Calculated properties

r2SCAN gives tetragonal Cd$_2$B$_2$SiO$_7$ [P-42$_1$m] an E$_f$ of -2.3 eV/atom.
HSE06 predicts that CaMgV4O10 [Amm2] has an average volume per atom of 13 A^3/atom.
HSE06 gives tetragonal Zn$_4$O$_3$S [I-42m] (+1.6% uniaxial deformation along [110], cell otherwise fixed) a calculated band gap E$_g$ of 2.3 eV.
r2SCAN gives tetragonal Ta-Cu compound Ta$_3$Cu$_5$ [P4/mmm] (under biaxial strain of +1.6% in the (001) plane) a relative change in the (001) interplanar spacing of -2.435 %.
r²SCAN+rVV10+SOC gives trigonal CrSeS [P3m1] (using the VSeS cell parameters) a magnetization M of 0.8 Bohr magnetons per atom.
LDA predicts that trigonal MoSnS$_2$Te$_2$ [P-3m1] (using the ZrSnS$_2$Te$_2$ cell parameters) has a degree of spin polarisation around E$_F$ of 8.20 % and a maximum site-projected spin moment of 1.496 μ_B.
DSH predicts that triclinic gallium trichloride [P-1] has a calculated band gap E$_g$ of 7.7 eV.
MACE-MPA-0+D3(BJ) (machine-learned potential) predicts that rhombohedral LaAlP$_2$O$_6$ [R-3m] has an average volume per atom of 12 A^3/atom.
HSE03+SOC gives tetragonal Hf-Ru-Zn compound Hf$_4$Ru$_5$Zn [P4/mmm] (P = 15 GPa) an electronic DOS in a window of about ±0.2 eV centered on the Fermi energy of 0.261 states/eV per atom.
SevenNet-0 (machine-learned potential) gives orthorhombic tantalum rhodium boride (TaRh$_2$B$_4$) [Immm] (remark: doubtful: it relaxed to a cell whose proportions differ from the given one's by over 8%) an E$_f$ of -0.5 eV/atom.
HSE06 predicts that trigonal Sn$_2$Mg$_2$SeTe$_3$ [P3m1] has a calculated band gap E$_g$ of 0.5 eV.
SevenNet-l3i5 (machine-learned potential) gives tetragonal Pd$_3$Ni$_3$GeSi$_5$ [P4mm] (under uniaxial strain of -2.4% in the [110] direction) (remark: doubtful: it relaxed to a cell whose proportions differ from the given one's by over 8%) an average volume per atom of 13 A^3/atom.
LAK predicts that Mo2CoPtAl8 [R3] has an electronic DOS in a window of about ±0.4 eV centered on the Fermi energy of 0.303 states/eV per atom.
r2SCAN predicts that tetragonal Ti-Cu compound Ti$_3$Cu$_4$ [I4/mmm] (under uniaxial strain of -0.8% in the [001] direction) has an electronic DOS in a window of about ±0.2 eV centered on the Fermi energy of 0.393 states/eV per atom, a degree of spin polarisation around E$_F$ of -7.60 %, a maximum site-projected spin moment of 0.393 μ_B, an E(ε) − E(0) of 0.565 meV per atom and a longitudinal stress in uniaxial tension (+) or compression (−) of -1.228 GPa. In experiments on unstrained Ti3Cu4 (I4/mmm), the ordered moment is 0.17 μB (single crystal, for Ti, 5 K, single-crystal neutron diffraction).
HSE06 predicts that orthorhombic AgCuZnSnTe$_4$ [Aem2] (remark: doubtful: it includes the strain energy of another functional's geometry) has an E$_f$ of -0.3 eV/atom.
M11-L predicts that Ga3Al2P2Sb3 [I-4m2] has a calculated E$_g$^dir of 0.816 eV.
PBEsol predicts that cubic lead mercury telluride (Pb$_3$HgTe$_4$) [P-43m] has an E$_f$ of -0.1 eV/atom.
N12 predicts that orthorhombic strontium calcium molybdenum nitride (SrCa$_2$MoN$_4$) [Pmn2$_1$] (P = 4 GPa) (remark: doubtful) has an electron band mass of 1.90 m0.
rev-vdW-DF2 predicts that CoV2S6 [C2/m] has an electronic DOS in a window of about ±0.2 eV centered on the Fermi energy of 0.730 states/eV per atom.
PBEsol predicts that monoclinic silver copper oxide (AgCuO$_2$) [P2$_1$/c] (sheared by +1.8% between the [100] and [010] axes) has an E(ε) − E(0) of 0.484 meV per atom and a shearing stress (τ) of 0.767 GPa.
WC predicts that tetragonal magnesium cadmium zinc sulfide (Mg$_2$CdZn$_2$S$_5$) [I-4m2] has a calculated E$_g$^dir of 2.329 eV.
r2SCAN gives triclinic C$_3$H$_5$NS$_2$ [P-1] (P = 1.5 GPa) an electron band mass of 2.53 m0.
r2SCAN gives rhombohedral Zr-Ni compound Zr$_7$Ni$_6$ [R-3m] an E$_f$ of -0.3 eV/atom.
MACE-MPA-0 (machine-learned potential) gives Li8SnGeO8 [Amm2] an average volume per atom of 11 A^3/atom.
PBEsol predicts that Pb4PBiS [I4mm] (at 1 GPa) (remark: doubtful) has an electronic DOS in a window of about ±0.2 eV centered on the Fermi energy of 0.249 states/eV per atom.
r²SCAN+rVV10 gives epsilon-molybdenum trioxide a calculated E$_g$^dir of 3.136 eV. Experiment gives MoO3 (orthorhombic alpha-MoO3, Pnma) a smallest direct gap of 3.2 eV (nanostructure, diffuse reflectance spectroscopy).
rVV10 gives orthorhombic carbon diselenide [Pna2$_1$] an average volume per atom of 29 A^3/atom.
PET-OMAD-S (machine-learned potential) gives orthorhombic magnesium zirconium nitride (MgZr$_4$N$_5$) [Immm] (under biaxial strain of +1.5% in the (001) plane) an average volume per atom of 12 A^3/atom.
r2SCAN gives tetragonal In$_4$GeS$_3$ [I4/mmm] (P = 1 GPa) an electronic DOS in a window of about ±0.2 eV centered on the Fermi energy of 0.251 states/eV per atom.
SCAN+rVV10 predicts that cubic SrMgYTaO$_6$ [F-43m] has an electron band mass of 0.88 m0.
MS0 predicts that tetragonal Co$_2$NiGeSi$_2$ [P4/mmm] has a magnetization M of 0.3 Bohr magnetons per atom.
PBEsol+DMFT predicts that trigonal Ta-Pd-Sn compound Ta$_6$PdSn [P3] has a largest persistent d-electron local moment in the paramagnet of 0.038 μ_B, a max. d-shell μ$_{inst}$ of 0.907 μ_B and a mass enhancement factor of 1.004.